| Crystal | Space group | Theory | Average volume per atom [Å3/atom] | experimental value |
|---|---|---|---|---|
| Cs3Mn2F9 | C2 | r2SCAN+U+rVV10 | 17.2 | - |
| BNiRe | Pnma, #62 | DFT (r2SCAN) | 9.9 | - |
| Br<sub>2</sub>HfHo<sub>2</sub>O<sub>4</sub> | Ccce, #68 | DFT-PBE | 19.1 | - |
| InNbO4 | Pnc2 | DFT (r2SCAN) | 12.2 | InNbO4 (P2/c): volume 11.96 Å³/atom (diffraction) |
| Na2TiF6 | Fddd | DFT (r2SCAN) | 12.6 | Na2TiF6 (P-3m1): volume 13.93 Å³/atom (diffraction) |
| CuGePt<sub>2</sub> | I4/mmm, #139 | DFT (r2SCAN) | 14.2 | - |
| As<sub>2</sub>Cd<sub>3</sub>Mn<sub>3</sub>Te<sub>3</sub> | Imm2, #44 | r2SCAN+rVV10 | 28.1 | - |
| CrKNi<sub>2</sub>O<sub>6</sub> | P-31m, #162 | r2SCAN+rVV10 | 13.1 | - |